Computed values

Crystal & Symmetry & Case & Functional & Remark & Result & measured \\
\hline
Mo$_2$S$_3$Te & Cm & - & PBE+D3(BJ) & doubtful & electron effective mass 0.56 m₀ & - \\
scandium phosphate & I$\bar{4}$ & (100)-oriented surface, film thickness 8.6 Å & GGA-PBE & - & E$_{vac}$ − E$_{VBM}$ 6.78 eV & - \\
rhombohedral Bi & R-3m & (11-20) surface, 9.2 Å film & GGA-PBE & - & average nearest-neighbour interatomic distance 3.063 Å; vertical distance between the film's topmost and bottommost nuclei 6.700 Å; shortest interatomic contact 3.059 Å & - \\
AuCr$_2$GaO$_4$ & C2/m & substitutional rhodium impurity at the chromium site, -1% biaxial strain in the (001) plane (indexed on the ordered cell), 12.5% Rh doping & GGA-PBEsol & not the ground state & a 12.50 Å; lattice parameter b 2.898 Å; lattice constant c 5.083 Å; mean distance between the dopant and its 6 nearest neighbours 2.020 Å; per-atom volume change ΔV/V$_0$ 0.482 % & - \\
AgTlSe$_2$ & R3m & (11$\bar{2}$0)-oriented surface, film thickness 8.7 Å & GGA-PBEsol & - & EA 5.11 eV & - \\
Sn$_3$GeO$_8$ & C2/m & neutral oxygen-site vacancy (site 1 of 3), 36-atom cell, μ$_i$ = μ$_i$(pure element) & GGA-PBEsol & - & defect formation enthalpy ΔH$_f$ 4.05 eV & - \\
potassium chloride & - & - & PBE+SOC & - & average volume per atom 32.5 Å³/atom & volume = 30.94 Å³/atom (diffraction) \\
RuNiGeSi & P2$_1$ & - & PET-OMat-S (machine-learned potential) & - & lowest Γ-point phonon frequency excluding acoustic modes (imaginary reported as negative) 110.1 cm-1 & - \\
LaY$_3$Se$_4$ & Pm$\bar{3}$m & - & PET-OMAD-S (machine-learned potential) & - & formation enthalpy -1.84 eV per atom & - \\
RbFe2Bi2 & I4/mmm & Sb substituting for Bi, 25% Sb & GGA-PBEsol & - & DOS near E$_F$ (about ±0.4 eV) 0.533 states/eV per atom; spin polarization around the Fermi energy -0.03 %; net magnetic moment of the simulation cell (spin only) 8.832 Bohr magnetons; maximum local spin moment 2.216 Bohr magnetons & - \\
WMoSi$_4$ & - & thin film exposing the (100) face, ~8 Å thick ({001} of the parent tetragonal lattice), outermost Si replaced by Ge & SCAN & - & WF 4.61 eV & - \\
C49 HfSi2 & Cmcm & (001) surface, 9.1 Å film & GGA-PBE & - & DOS near E$_F$ (about ±0.2 eV) 0.351 states/eV per atom & - \\
silver subfluoride (Ag2F) & P-3m1 & (11-20) surface, 4.6 Å film & GGA-PBE & - & WF 4.43 eV & - \\
Ti$_4$N$_4$SO & Cm & substitutional carbon impurity at the nitrogen site (site 1 of 2), 1-in-12 replacement & GGA-PBE & - & substitution energy 3.73 eV & - \\
Ir$_3$Co$_3$Al$_2$ & P$\bar{6}$m2 & substitutional nickel impurity at the cobalt site, 16.7% Ni doping & GGA-PBEsol & doubtful & net magnetic moment of the simulation cell (spin only) 8.056 Bohr magnetons & - \\
Fe2O3 & R-3c & - & GGA-PBEsol & - & average volume per atom 8.5 Å³/atom & Fe2O3 (C2/c): volume = 10.07 Å³/atom (293 K, diffraction) \\
4Ha-niobium diselenide & - & freestanding sheet, layer count 1 & PBE+D3(BJ) & - & cleavage energy 0.61 J m⁻² & - \\
Sc$_2$OSeTe & R3m & (11$\bar{2}$0)-oriented surface, film thickness 5.5 Å & GGA-PBEsol & - & EA 3.75 eV & - \\
copper & - & (110)-oriented surface, film thickness 6.3 Å & GGA-PBEsol & - & DOS near E$_F$ (about ±0.2 eV) 0.280 states/eV per atom & - \\
SnGe$_2$O$_6$ & C2 & - & r2SCAN meta-GGA & - & electron effective mass 0.40 m₀ & - \\
full-Heusler VCo$_2$Sn & - & (110)-oriented surface, film thickness 4.3 Å & PW91 & - & DOS near E$_F$ (about ±0.2 eV) 1.356 states/eV per atom; spin polarization around the Fermi energy -0.26 %; maximum local spin moment 0.161 Bohr magnetons & - \\
ZrSeTe & P3m1 & freestanding sheet, 3-layer slab & r2SCAN meta-GGA & doubtful & WF 5.00 eV & - \\
ScTaPd6 & P4/mmm & Zr substituting for Sc, 1 in 4 & GGA-PBEsol & doubtful & DOS near E$_F$ (about ±0.4 eV) 0.327 states/eV per atom & - \\
manganese molybdate & P2/c & - & HSE06 hybrid DFT & not the ground state & magnetization M 0.50 μ_B/atom & - \\
Sn$_3$GeS$_8$ & P2/m & freestanding sheet, layer count 1 & PBE+D3(BJ) & - & cleavage energy 0.33 J m⁻² & - \\
fluorite-type AuGa$_2$ & - & (111)-oriented surface, film thickness 3.5 Å & GGA-PBEsol & - & WF 4.31 eV & - \\
In$_4$GaP$_2$As$_3$ & R3m & (11$\bar{2}$0)-oriented surface, film thickness 6.3 Å & PBE+D3 & doubtful: it includes the strain energy of another functional's geometry & specific surface energy 0.66 J m⁻² & - \\
Ruddlesden–Popper Sr3Ti2O7 & I4/mmm & La substituting for Sr (12-fold site), 1 in 12 & PBEsol+U & doubtful: the moment doesn't fit the electron count, so bands are partly filled on this k-mesh & net magnetic moment of the simulation cell (spin only) 0.556 Bohr magnetons; maximum local spin moment 0.068 Bohr magnetons & - \\
TiReSi & - & (10-10) film, about 8 Å thick (on the ordered crystal's own axes), with Mo for the outermost Re & GGA-PBEsol & - & DOS near E$_F$ (about ±0.2 eV) 0.912 states/eV per atom & - \\
Li6CdTl5 & P3m1 & Zn substituting for Tl (site 5 of 5), 1 in 15 & GGA-PBE & - & substitution energy 0.33 eV & - \\
HfSSe & P$\bar{6}$m2 & substitutional tellurium impurity at the selenium site, 1-in-8 replacement & GGA-PBE & doubtful: the average over energy may be far from the value at the Fermi level itself, and can even change the other way & DOS near E$_F$ (about ±0.4 eV) 0.279 states/eV per atom & - \\
LiNi$_2$Sn & Fm$\bar{3}$m & (110)-oriented surface, film thickness 6.4 Å & r2SCAN meta-GGA & - & specific surface energy 1.18 J m⁻² & - \\